formula & space group & case & method & remark & result & experiment \\
\hline
Ga3TeSeS & - & two-dimensional crystal & PBE0@PBE & - & calculated E$_g$ 3.2 eV & - \\
hexagonal CdSe & - & - & PET-MAD-S 1.6 (machine-learned potential) & - & minimum optical phonon frequency ω$_{min}$ at the Γ point (imaginary modes negative) 40.15 cm^-1 & - \\
Mg$_2$Zn$_3$O$_5$ & No. 160 & biaxial ε$_∥$ = -1.5%, (11$\bar{2}$0) plane & PET-MAD-S 1.6 (machine-learned potential) & - & total energy per atom referenced to zero strain 3.788 meV atom⁻¹; direction-averaged in-plane stress σ$_{ip}$ (positive for tension) -3.350 GPa & - \\
Na$_6$S$_5$O & No. 157 & biaxial ε$_∥$ = -1.5%, (0001) plane & r2SCAN meta-GGA & - & minimum optical phonon frequency ω$_{min}$ at the Γ point (imaginary modes negative) 66.64 cm^-1; mean electronic dielectric constant ε$_∞$ 3.349; n$_∞$ (orientational average) 1.830 & - \\
ZrTa$_3$AlC$_5$ & No. 160 & ε_[0001] = -2.25%, uniaxial & MACE-MPA-0 (machine-learned potential) & - & average volume per atom 11 Å³/atom & - \\
GaAlO$_3$ & No. 155 & - & PET-OMAD-S (machine-learned potential) & - & average volume per atom 9 Å³/atom & - \\
TaNSe & No. 14 & ε_[010] = +0.8%, uniaxial & r2SCAN meta-GGA & - & average volume per atom 15 Å³/atom & - \\
PbSnO$_2$ & No. 99 & ε = +1.5% along [110], all other strain components zero & rev-vdW-DF2 & doubtful & hole conductivity effective mass (directional harmonic mean) 1.923 m_0 & - \\
Cs2BrI & P4/mmm & -1% biaxial strain in the (001) plane & DFT (PBE) & - & calculated smallest direct gap 3.761 eV & - \\
Fe$_5$Pt$_2$Ni$_4$Ag & No. 25 & applied [010]–[001] shear of +0.75% & DFT (PBEsol) & - & average nearest-neighbor distance ⟨d$_{NN}$⟩ 2.543 Å; distance from nickel to the closest atom in its first coordination shell 2.529 Å; distance from Ni to its farthest first-shell neighbor 2.612 Å & - \\
luzonite-type In$_3$GaAs$_4$ & No. 215 & biaxial ε$_∥$ = +1.5%, (001) plane & DFT (PBE) & - & total energy per atom referenced to zero strain 2.757 meV atom⁻¹; direction-averaged in-plane stress σ$_{ip}$ (positive for tension) 1.044 GPa & - \\
Ti3MoSi4 & Pmmm & -1.5% biaxial strain in the (010) plane & PET-OMat-S (machine-learned potential) & - & total energy per atom referenced to zero strain 6.396 meV atom⁻¹; direction-averaged in-plane stress σ$_{ip}$ (positive for tension) -4.799 GPa & - \\
TiV$_2$NbO$_8$ & No. 12 & biaxial ε$_∥$ = -1%, (010) plane & DFT (PBE) & - & calculated E$_g$ 0.0 eV & - \\
bcc Fe & - & - & r2SCAN meta-GGA & - & net magnetization 2.7 μB/atom & saturation moment per atom = 2.2 μB (bulk) \\
LiMg2Pt & Fm-3m & +2% biaxial strain in the (111) plane, other dimensions held & PET-OMAD-S (machine-learned potential) & - & total energy per atom referenced to zero strain 6.802 meV atom⁻¹; direction-averaged in-plane stress σ$_{ip}$ (positive for tension) 3.252 GPa & - \\
vacancy-ordered double perovskite Cs2PtCl6 & - & - & HSE06 hybrid DFT & - & calculated E$_g$ 3.4 eV & optical gap = 2.16 eV (powder) \\
TaSbSe5 & I4mm & - & MACE-MPA-0 (machine-learned potential) & - & average volume per atom 47 Å³/atom & - \\
Cu2CdSnO4 & P-3m1 & at 20 GPa & PBE+D3(BJ) & - & DOS at the Fermi level 0.329 states/eV per atom; spin polarization near the Fermi level -40.12 %; largest local spin magnetic moment μ$_{spin}$ 0.167 Bohr magnetons & - \\
Hg$_3$ZnS$_2$Se$_2$ & No. 8 & - & Stillinger-Weber (force field) & without LO-TO splitting & maximum zone-center phonon frequency (no LO-TO splitting) 395 cm^-1 & - \\
CoPt$_2$NiSi$_4$ & No. 6 & - & MACE-MPA-0 (machine-learned potential) & without LO-TO splitting & maximum zone-center phonon frequency (no LO-TO splitting) 391 cm^-1 & - \\
Ni$_4$AgAuSn$_2$ & No. 160 & - & DFT (PBEsol) & - & density of states N(E) averaged over approximately E$_F$ ± 0.2 eV 0.581 states/eV per atom & - \\
cotunnite (PbCl$_2$) & - & ε_[100] = +0.8%, uniaxial & SevenNet-l3i5 (machine-learned potential) & - & total energy per atom referenced to zero strain 0.108 meV atom⁻¹; uniaxial stress (tension positive) 0.157 GPa & - \\
HfTi$_3$O$_8$ & No. 65 & ε_[100] = +2%, uniaxial & GFN1-xTB (tight binding) & doubtful & electron effective mass 3.58 m_0 & - \\
WMoO$_5$ & No. 107 & - & DFT (PBE) & - & enthalpy of formation -1.9 eV per atom & - \\